Mn7SiO12 (I41/acd) was studied in hybrid DFT (HSE06), where its magnetic moment equals 1.4 μ_B/atom.
spinel mercury chromium sulfide was studied in BEEF-vdW, where its magnetic moment equals 0.9 μ_B/atom. Experimentally, it has a saturation moment per atom of 0.8571 μB (2 K, SQUID magnetometry).
Within BEEF-vdW, A15 trichromium silicide is found to have a magnetic moment of 0.0 μ_B/atom.
Cr2SiO4 (Fddd) was studied in PBE0 (remark: in its own antiferromagnetic order), where its magnetic moment equals 0.0 μ_B/atom.
Within optB86b-vdW, Mo<sub>4</sub>GaS<sub>8</sub> (F-43m, cubic) is found to have a magnetic moment of 0.1 μ_B/atom.
CaCu5-type lanthanum pentanickel was studied in DFT (PBEsol), where its magnetic moment equals 0.2 μ_B/atom.
C15 Zn<sub>2</sub>Hf was studied in PBE+D3, where its magnetic moment equals 0.2 μ_B/atom.
EuIn2As2 (#194) was studied in LAK, where its magnetic moment equals 1.4 μ_B/atom. As measured, it has a saturation moment per atom of 1.4 μB (hexagonal, single crystal, in a saturating field, 5 K, SQUID magnetisation).
Within rVV10, ScGdS<sub>3</sub> (Pnma, orthorhombic) (remark: in its own antiferromagnetic order) is found to have a magnetic moment of 0.0 μ_B/atom.
Magnéli phase W<sub>10</sub>O<sub>29</sub> was studied in r2SCAN+rVV10, where its magnetic moment equals 0.0 μ_B/atom.
Within BLYP, 1T-CrTe2 (P-3m1) is found to have a magnetic moment of 0.8 μ_B/atom. When it is measured, the saturation moment per atom is 0.7 μB (magnetisation).
tetragonal iron selenide was studied in r2SCAN+rVV10 (remark: in its own antiferromagnetic order), where its magnetic moment equals 0.0 μ_B/atom.
Within MS2, L21 SnNiCu<sub>2</sub> is found to have a magnetic moment of 0.0 μ_B/atom.
Within revPBE+D3, gadolinium orthoferrite (Pnma, orthorhombic) (remark: in its own antiferromagnetic order) is found to have a magnetic moment of 0.0 μ_B/atom. As measured, GdFeO3 (Pnma) has a saturation moment per atom of 0.0098 μB (orthoferrite, in a saturating field, weak ferromagnetic moment of canted antiferromagnet).
D03 trimanganese silicide was studied in r2SCAN0, where its magnetic moment equals 1.0 μ_B/atom.
thulium nickel borocarbide (I4/mmm, tetragonal) was studied in vdW-DF2 (remark: 4f moments left out), where its magnetic moment equals 0.0 μ_B/atom.
Within AM05, EuK<sub>2</sub>SiSe<sub>5</sub> (P2<sub>1</sub>/c, monoclinic) (remark: in its own antiferromagnetic order) is found to have a magnetic moment of 0.0 μ_B/atom.
Within hybrid DFT (HSE06), T′-neodymium cuprate (I4/mmm, tetragonal) (remark: in its own antiferromagnetic order; 4f moments left out) is found to have a magnetic moment of 0.0 μ_B/atom.
PtCe (Cmcm, orthorhombic) was studied in DFT (PBEsol), where its magnetic moment equals 0.2 μ_B/atom.
hcp erbium was studied in r2SCANh (remark: 4f moments left out), where its magnetic moment equals 0.7 μ_B/atom. In the lab, Er (P63/mmc) shows a saturation moment per atom of 9.1 μB.
Within r2SCAN+rVV10, PdMn (Pm-3m, cubic) (remark: in its own antiferromagnetic order) is found to have a magnetic moment of 0.0 μ_B/atom.
Within rVV10, K2Mn(SO4)2·2H2O (P-1) (remark: in its own antiferromagnetic order) is found to have a magnetic moment of 0.0 μ_B/atom.
Within B3LYP, cubic perovskite thallium manganese chloride (Pm-3m, cubic) (remark: in its own antiferromagnetic order) is found to have a magnetic moment of 0.0 μ_B/atom.
Ni3P (I-4) was studied in HSE06+D3, where its magnetic moment equals 0.2 μ_B/atom.
Within SCAN, Cr3C2 (Pnma) (remark: in its own antiferromagnetic order) is found to have a magnetic moment of 0.0 μ_B/atom.
Mn<sub>2</sub>BaSb<sub>2</sub> (I4/mmm, tetragonal) was studied in revPBE (remark: in its own antiferromagnetic order), where its magnetic moment equals 0.0 μ_B/atom.
Within optB88-vdW, chalcocyanite (copper sulfate) (remark: in its own antiferromagnetic order) is found to have a magnetic moment of 0.0 μ_B/atom.
molybdenum antimonide (Im-3m, cubic) was studied in SCAN, where its magnetic moment equals 0.0 μ_B/atom.
Within vdW-DF3-opt2, Ni<sub>5</sub>Pr (P6/mmm, hexagonal) (remark: 4f moments left out) is found to have a magnetic moment of 0.2 μ_B/atom.
Within optB88-vdW, Tl-2212 (I4/mmm, tetragonal) is found to have a magnetic moment of 0.0 μ_B/atom.
Within r2SCAN+D3, CoS2 (Pa-3) is found to have a magnetic moment of 0.3 μ_B/atom. As measured, it has a saturation moment per atom of 0.28 μB (pyrite).
chromium monoboride (Cmcm, orthorhombic) was studied in vdW-DF2, where its magnetic moment equals 0.0 μ_B/atom.